DFT results

We ran HISS on the (10-10) surface of NaGeP (P63mc) (12.5 Å film) and found that its computed minimum direct band gap is 1.285 eV.
When Fe2PtB2 (P4/mbm) is calculated with r²SCAN, the net magnetization is 1.09 μB per atom.
We ran r²SCAN on CaFeRuSi$_2$ (I-4m2) and found that its cell parameter a is 4.070 angstrom and its lattice constant c is 9.701 angstrom.
When the (001) surface of MgCd4O5 (I4/mmm) (11.5 Å film) is calculated with HSE, the ionization potential is 5.27 eV.
We ran GGA-PBEsol on GaHgVZn (Pmmm) and found that its volume per atom is 15.3 A^3/atom.
When a neutral Se-on-Sb antisite (site 1 of 2) in K2Sb2SeTe3 (P1) (32-atom cell) is calculated with HSE, the computed maximum gap around the Fermi energy is 0.731 eV, the computed energy of the lowest unoccupied state relative to the highest occupied state is 0.638 eV, the total spin magnetic moment of the cell is 1 Bohr magnetons and the maximum atom-resolved spin moment is 0.265 Bohr magnetons.
When a thin film exposing the (0001) face of CoCu$_4$ (roughly 10 Å in thickness, a {111} face of the cubic parent, outermost copper substituted with iron) is calculated with r²SCAN, the computed band gap is 0.00 eV.
Experiment gives Li2SiO3 (Cmc21) a volume of 9.83 Å³/atom (298 K, diffraction). We ran GGA-PBEsol on Li2SiO3 (Cmc21) and found that its volume per atom is 9.8 A^3/atom.